First-principles data

wurtzite magnesium telluride; PBE0; computed smallest direct gap 3.814 eV [lab value: band gap 3.49 eV (β, wurtzite, direct)]
ZnCd₃Te₄ (zinc cadmium telluride) (P-43m, cubic), -3.6% [110] uniaxial strain; r²SCAN+D3(BJ); computed smallest direct gap 1.332 eV
Mg2PBr (P-6m2); revTPSS; computed smallest direct gap 0.983 eV
rutile-type zirconium oxide; DFT (r2SCAN); computed smallest direct gap 4.104 eV [lab value: ZrO2 (monoclinic, P21/c): smallest direct gap 5.3 eV (electron energy loss spectroscopy)]
Ga₂BP₃ (Imm2, orthorhombic), under an applied pressure of 20 GPa; DFT (r2SCAN); computed smallest direct gap 1.151 eV
ScF3 (Pm-3m); DFT-PBE; computed smallest direct gap 6.662 eV
pyrite-type CdSe₂ (Pa-3, cubic); DFT-PBEsol; computed smallest direct gap 0.725 eV
SnSi3O8 (C2/m); r²SCAN+rVV10; computed smallest direct gap 3.792 eV
InAl₂P₃ (indium aluminum phosphide) (Pmm2, orthorhombic), biaxial ε∥ = -3.6%, (010) plane; HSE06@PBE; computed smallest direct gap 1.660 eV
ilmenite-type LiNbO3 (R-3); mBJ; computed smallest direct gap 4.750 eV [lab value: LiNbO3 (R3c): smallest direct gap 4.3 eV (single crystal, 298 K, direct transition)]
SnSb2Te4 (R-3m), +1.6% biaxial strain in the (0001) plane, other dimensions held; rev-vdW-DF2 (remark: doubtful: the gap is so narrow that the bands may be crossed or inverted); computed smallest direct gap 0.116 eV
MoSSe (P63mc); PBE0; computed smallest direct gap 2.911 eV